Computed values

Q: What does HSE06 hybrid DFT give for orthorhombic AgI (silver iodide) in Cmcm?
A: The calculated band gap is 2.05 eV.
When AgI (wurtzite, P63mc) is measured, the band gap is 2.8 eV (300 K).

Task: estimate the HSE06 hybrid DFT result for rhombohedral Cs2YAcS4 (cesium yttrium actinium sulfide) in R-3m.
Answer: calculated band gap 3.29 eV

Q: What does r2SCAN+rVV10 give for SnP2S6 in Fdd2?
A: The calculated band gap is 1.88 eV.
In experiments on SnP2S6 (layered rhombohedral R3), the band gap is 2.3 eV (single crystal, UV-Vis-NIR transmission).

Q: What does HSE06 hybrid DFT give for rhombohedral PbHgO2 (lead mercury oxide) in R-3m?
A: The calculated band gap is 2.11 eV.

Task: estimate the HSE06 hybrid DFT result for monoclinic HBO2 in Cc.
Answer: calculated band gap 9.08 eV

Task: estimate the HSE06 hybrid DFT result for CuPSe in Cc.
Answer: calculated band gap 1.27 eV

Task: estimate the DD-r2SCANH with spin-orbit coupling result for monoclinic Ba3SrN2F2 in Cm.
Answer: calculated band gap 2.71 eV

Task: estimate the HSE06 hybrid DFT result for monoclinic ZnInO(BO3) in C2/m.
Answer: calculated band gap 3.62 eV